Task: estimate the r2SCAN meta-GGA result for K4TeAt2 in I4/mmm.
Answer: net spin moment 0.00 μ_B/atom

Q: What does DFT (PBEsol) give for ZrN in P6_3/mmc?
A: The K0 is 265 GPa.
In the lab, ZrN (Fm-3m) shows a bulk modulus of 248 GPa.

Task: estimate the phonons alone in r2SCAN, at 300 K result for Hg3InS4 in I-42m.
Answer: mean free path of conduction electrons at 300 K with the r2SCAN meta-GGA 4.4 nm

Q: What does r2SCAN meta-GGA give for Co2Pd3O9 in P-1?
A: The calculated minimum direct band gap is 0.34 eV.

Q: What does HSE06 hybrid DFT give for KCuO2 in Cmcm (temperature: 300)?
A: The largest principal value of the lattice thermal conductivity tensor at 300 K (HSE06, phonon BTE) is 14.90 W/m·K, the isotropic average of κl at 300 K in the absence of isotopic disorder (HSE06 Boltzmann transport calculation) is 6.63 W/m·K, the fractional four-phonon scattering rate Γ4/Γ_tot of heat-carrying phonons at 300 K from the HSE06 Boltzmann transport equation (BTE) is 15.6 %, the thermal-conductivity-weighted median phonon mean free path at 300 K from HSE06 BTE calculations is 8.2 nm, the κph(300 K) along a from HSE06 Boltzmann transport calculations is 1.82 W/m·K and the bb component of the lattice thermal conductivity tensor at 300 K (BTE with HSE06 force constants) is 2.87 W/m·K.

Task: estimate the GW (G0W0@r2SCAN) result for Bi2ZrO4F2 in I4/mmm (start: r²SCAN).
Answer: calculated VBM–CBM gap 4.45 eV

Q: What does Boltzmann equation in the hybrid HSE06 give for MoO2 in Fm-3m (temperature: 300)?
A: The mean fractional phonon linewidth ⟨Γ/ω⟩ at T = 300 K from HSE06 is 1.3 % and the off-diagonal share of the lattice thermal conductivity at 300 K in an HSE06 BTE calculation is 1.19 %.

Task: estimate the r2SCAN+D4 result for TmOBr in R-3m.
Answer: formation energy -3.31 eV/atom

Task: estimate the r2SCAN+rVV10 result for Ag2PbSe3 in Cmc2_1.
Answer: mass per unit volume 6.43 g cm⁻³, cohesive energy 3.06 eV/atom and Fermi-level density of states 0.033 per eV per atom

Q: What does r2SCAN0 give for Cs2HfF6 in P-3m1?
A: The formation energy is -3.80 eV/atom.

Task: estimate the r2SCAN meta-GGA result for Pb2TiVO6 in I4mm.
Answer: net spin moment 0.00 μ_B/atom

Task: estimate the r2SCAN meta-GGA result for the (010) face of CeHf7O16 in P1.
Answer: surface formation energy 1.30 J/m^2